First-principles data

In the lab, CrVO4 (orthorhombic CrVO4-type (phase III), Cmcm) shows a bulk modulus of 63 GPa (300 K, high-pressure powder XRD). CrVO4 in P21 was studied in r2SCAN+U, where its bulk modulus B equals 178 GPa.
Bi₂RuTi₄ in I4/mcm was studied in r²SCAN, where its average Bader volume of Ti equals 12.6 Å³, its average Bader volume of Ru equals 22.6 Å³ and its average Bader volume of Bi equals 35.6 Å³.
SnK₂As₂Se₆ in P-3 was studied in r2SCAN+rVV10 shifted to the HSE06 gap, where its ordinary index no at 589 nm (E ⊥ c) equals 3.18 and its index of refraction along c at a wavelength of 589 nm equals 2.56.
GaZnPdSc in F-43m was studied in r²SCAN, where its ε2^inter(0.5 eV) equals 39, its ε2^inter(0.75 eV) equals 21, its ε2^inter(1 eV) equals 15, its ε2^inter(1.25 eV) equals 13, its ε2^inter(1.5 eV) equals 15 and its ε2^inter(2 eV) equals 19.
Within r²SCAN, TlPt₅As in P4/mmm (remark: metallic, and in good metals electrons carry most of the heat) is found to have a K/G of 3.77, a longitudinal speed of sound of 3.91 km/s, a S-wave velocity VS of 1.73 km/s, a mean sound speed of 1.95 km/s, a Debye temperature TD of 227 K and a theoretical minimum κL of 0.63 W/(m K).
ZrNpPbO₆ in P-31c was studied in r²SCAN, where its distance to the convex hull equals 88 meV/atom, its E_coh equals 6.16 eV atom⁻¹, its crystal density equals 7.37 g cm⁻³ and its formation energy E_f calculated with spin–orbit coupling (SOC) equals -2.825 eV atom⁻¹.
Within r²SCAN, Sr₇Ba₆ in R-3m is found to have a barium 5p occupation number per atom of 6.0 and a DOS-weighted average of E − EF over occupied Ba 5p states of -14.92 eV.
Within r2SCAN+rVV10, Cs4AuSF in I4mm is found to have a Cs–F nearest-neighbor distance of 2.78 Å, a Cs–S nearest-neighbor distance of 3.38 Å and a Cs–Au nearest-neighbor distance of 3.53 Å.
Within r2SCAN+rVV10, La₄PTe₂Se in P2/m is found to have a wavelength of the dip in R(λ) of 650 nm and a R_min at the reflectivity dip of 11 %.
Within r²SCAN, SnNi₆La₁₂ in Im-3 is found to have a ħω_p (intraband, unscreened) of 2.05 eV, a lowest bulk plasmon energy of 10.91 eV, a Q_LSP (−ε′/ε″) at 633 nm of 0.21, a solar absorptance of an opaque sample of 39 %, a daylight transmittance of a 10 nm film of 27 % and an average imaginary part of the interband relative permittivity (800–2500 nm) of 46.
Within HSE, LaTeF in P4/nmm is found to have a calculated minimum direct energy gap of 1.33 eV, a calculated Eg^SOC of 1.01 eV and a calculated minimum direct band gap with spin-orbit coupling of 1.01 eV.
Within r²SCAN, SrCa2LaIn4 in R-3m is found to have a ħω_p (intraband, unscreened) of 4.34 eV, a minimum unscreened plasma energy over polarizations of 4.26 eV, a lowest bulk plasmon energy of 10.35 eV, a Q_LSP (−ε′/ε″) at 633 nm of 0.29, a solar absorptance of an opaque sample of 37 % and a daylight transmittance of a 10 nm film of 25 %.
RhLa₃C₄ in C2/m was studied in r²SCAN, where its average Bader volume of La equals 22.1 Å³, its average Bader volume of Rh equals 21.2 Å³ and its average Bader volume of C equals 13.8 Å³.
TbVO₈Se₂ in P2₁/m was studied in r²SCAN, where its electric field gradient Vzz at V equals -7.63 ×10²¹ V/m², its electric field gradient asymmetry η at the vanadium nucleus equals 0.27, its magnitude of CQ(V) equals 9.60 MHz and its maximum vanadium nuclear quadrupole resonance (NQR) frequency equals 2.04 MHz.
Within r2SCAN+U, V₃NaO₇ in C2 is found to have a magnetic moment of 0.18 μB/atom.
Within r²SCAN, Ir₃Ru₂La₈ in C2/m is found to have a cell volume per atom of 30.9 Å³/atom.